DFT results

## HfSiC2 (space group #186)
MS2 results
remark: doubtful: it includes the strain energy of another functional's geometry
E_f: -0.01 eV/atom

## TaWMo (space group #42)
SevenNet-l3i5 (machine-learned potential) results
E_f: -0.12 eV/atom

## beta-TeO3
DFT (PBEsol) results
E_f: -0.88 eV/atom
experimental value: formation enthalpy = -348 kJ/mol (298 K)

## Co6AgIr (space group #187), (1,1) superlattice
DFT (PBE) results
E_f: 0.15 eV/atom

## HfZrNb2N4 (space group #26), (2,2) superlattice
PET-OMat-S (machine-learned potential) results
E_f: -1.41 eV/atom

## MgVP2 (space group #194)
PET-OMat-S (machine-learned potential) results
E_f: -0.51 eV/atom

## CdMgO2 (space group #115)
MACE-MPA-0 (machine-learned potential) results
E_f: -1.93 eV/atom

## InGaTe2, isolated sheet
PET-MAD-S 1.6+D3(BJ) (machine-learned potential) results
E_f: -0.37 eV/atom

## TiPdPtNiSi4 (space group Pm), 2 + 2 superlattice
DFT (PBE) results
E_f: -0.48 eV/atom

## Ti2CoRuPt2Cu2 (space group #47), (2,2) superlattice
DFT (PBE) results
remark: doubtful: it includes the strain energy of another functional's geometry
E_f: -0.46 eV/atom

## Al3PAs2 (space group #44)
DFT-LDA results
remark: doubtful: it includes the strain energy of another functional's geometry
E_f: -0.54 eV/atom

## HfTiSiGe (space group #6)
DFT (r2SCAN) results
E_f: -0.74 eV/atom

## ScAlB2N4 (space group #156), (2,2) superlattice
DFT (PBEsol) results
E_f: -0.92 eV/atom

## HfTiZr2N4 (space group Pmm2), 2 + 2 superlattice
DFT (PBE) results
E_f: -1.73 eV/atom

## In2TeSe, sheet
DFT (PBE) results
remark: doubtful: it includes the strain energy of another functional's geometry
E_f: -0.41 eV/atom

## Ni2Pd2SiGe3 (space group Pm), 1 + 1 superlattice
DFT (PBEsol) results
E_f: -0.46 eV/atom

## NbWGeSi3 (space group #8)
DFT (r2SCAN) results
E_f: -0.29 eV/atom

## Cu6PdRhN2 (space group #123), (1,1) superlattice
BLYP results
E_f: 0.15 eV/atom

## Fe2CoNiB4 (space group #25), (1,1) superlattice
PET-OMat-S (machine-learned potential) results
E_f: -0.33 eV/atom

## Sn2Pb2SSe3 (space group #6), (2,2) superlattice
rev-vdW-DF2 results
E_f: -0.54 eV/atom

## Sb2Te3, isolated sheet
MACE-MPA-0+D3(BJ) (machine-learned potential) results
E_f: -0.04 eV/atom

## NaAgIn2Se4 (space group #7), (2,2) superlattice
DFT-LDA results
remark: doubtful: it includes the strain energy of another functional's geometry
E_f: -0.55 eV/atom

## CsNaAu2 (space group #123)
DFT-LDA results
E_f: -0.17 eV/atom

## CuAu-type CuInS2
MACE-MPA-0+D3(BJ) (machine-learned potential) results
E_f: -0.55 eV/atom
experimental value: CuInS2 (I-42d): formation enthalpy = -221.7 kJ/mol